First-principles data

1. HfTa2NiSi4 in Pmm2, at a pressure of 3 GPa: PBEsol average volume per atom 14.6 Å³/atom
2. Sn2Cu5S7 in C2, (100) in-plane biaxial strain of +2.4%: PBEsol average volume per atom 19.5 Å³/atom; vs measured: unstrained Sn2Cu5S7 (C2): volume 19.59 Å³/atom (293 K, diffraction)